Ruddlesden-Popper Ba2SnO4 (I4/mmm): theory against experiment

Lattice constant c
- calculated, PBEsol: 13.16 Å
- calculated, HSE06: 13.26 Å
- calculated, LDA: 13.12 Å
- calculated, PBE: 13.4 Å
- calculated, r²SCAN: 13.31 Å
- measured: 13.295 Å (K2MgF4 type)
- measured: 13.29 Å (powder X-ray diffraction)
- measured: 13.299 Å (neutron powder diffraction)
- measured: 13.27 Å

Volume
- calculated, CHGNet 0.3.0+D3(BJ) (machine-learned potential): 16.69 Å³/atom
- calculated, LDA: 15.98 Å³/atom
- calculated, PBE: 16.97 Å³/atom
- calculated, r²SCAN: 16.47 Å³/atom
- calculated, RPBE: 17.66 Å³/atom
- calculated, vdW-DF-cx: 16.71 Å³/atom
- calculated, r²SCAN0: 16.13 Å³/atom
- calculated, HSE06: 16.34 Å³/atom
- calculated, AFQMC on the volume (with the RPA's size correction): 16.27 Å³/atom
- calculated, rev-vdW-DF2: 16.53 Å³/atom
- calculated, rigid-ion Morse (force field): 16.36 Å³/atom
- calculated, PBEsol: 16.22 Å³/atom
- calculated, r²SCAN+D3(BJ)-ATM: 16.32 Å³/atom
- calculated, PET-OMAD-S (machine-learned potential): 16.28 Å³/atom
- measured: 16.17 Å³/atom (diffraction)

Lattice constant a
- calculated, LDA: 4.103 Å
- calculated, HSE06: 4.154 Å
- calculated, r²SCAN: 4.159 Å
- calculated, PBEsol: 4.153 Å
- calculated, PBE: 4.21 Å
- measured: 4.146 Å (powder X-ray diffraction)
- measured: 4.13 Å (diffraction)
- measured: 4.14 Å (K2MgF4 type)
- measured: 4.143 Å (neutron powder diffraction)